DFT results

Calculations on Hf2ZrNb2N5 (Immm) with PBEsol yield an atomic volume of 11 Å3/atom.
Calculations on GeSi<sub>6</sub>C<sub>7</sub> (I-4m2) with LDA yield a calculated band gap of 1.4 eV.
With LDA, we obtain for hexagonal boron nitride (+3% biaxial strain in the (0001) plane, other dimensions held) a calculated band gap of 3.1 eV. Experiment gives unstrained BN (hexagonal, P63/mmc) a band gap of 6.0 eV.
Calculations on Sn<sub>2</sub>GeP<sub>4</sub> (P2<sub>1</sub>/m) with r2SCAN (remark: doubtful) yield a formation energy of 0.2 eV/atom.
With GW (G0W0 from PBE), we obtain for zinc blende aluminum nitride a calculated band gap of 4.7 eV. When it is measured, the band gap is 5.34 eV (zinc blende, indirect).
Calculations on Ni<sub>6</sub>PtFe (P4/mmm) (+2% uniaxial strain along [100]) with MACE-MPA-0 (machine-learned potential) yield an E(ε) − E(0) of 2.345 meV per atom and a tension-positive uniaxial stress of 3.308 GPa.
With PBEsol, we obtain for HfZr2Ti2N5 (R-3m) (-2.4% biaxial strain in the (0001) plane) an atomic volume of 10 Å3/atom.
With HSE06, we obtain for NiFePd<sub>2</sub>O<sub>4</sub> (C2/m) a total magnetic moment per atom of 0.3 μB per atom.
Calculations on copper dialuminide (I4/mmm) with PBE yield an atomic volume of 15 Å3/atom. Measurements on CuAl2 (I4/mcm) find a volume of 14.96 Å³/atom (diffraction).
With PBEsol, we obtain for CuPtCoMn (Pmmm) a formation energy of -0.1 eV/atom.
With PBE, we obtain for CuSnPF (P4/mmm) a bulk modulus B of 66 GPa.
With r2SCAN, we obtain for an atomically thin sheet of lead(II) oxide a softest optical mode frequency at q = 0 (negative if unstable) of 85.21 cm-1.
With PBE, we obtain for CoHg5O6 (P3m1) a density of states N(E) averaged over approximately E<sub>F</sub> ± 0.4 eV of 0.268 states/eV per atom, a spin polarization near the Fermi level of -72.53 % and a max. atomic spin moment m<sub>s</sub> of 2.686 Bohr magnetons.
Calculations on a sheet of GeBiScTe4 with LDA yield a calculated band gap of 0.9 eV.
With PBEsol, we obtain for sodium hydroxide (Pbcm) (+0.75% biaxial strain in the (010) plane) a unit cell dimension a of 3.114 Å, a unit-cell parameter b of 5.952 Å, a c-axis lattice parameter of 6.250 Å, a ρ<sub>calc</sub> of 2.293 g/cm³, an average nearest-neighbor distance of 1.444 Å and a shortest H nearest-neighbour distance of 0.988 Å. As measured, unstrained NaOH (Cmcm) has a density of 2.03 g/cm³.
With r2SCAN, we obtain for NbTa<sub>5</sub>N<sub>3</sub> (Cm) (-1% biaxial strain in the (001) plane) a density of states N(E) averaged over approximately E<sub>F</sub> ± 0.2 eV of 0.334 states/eV per atom, an E(ε) − E(0) of 3.807 meV per atom and an average in-plane stress (tensile positive) of -4.706 GPa.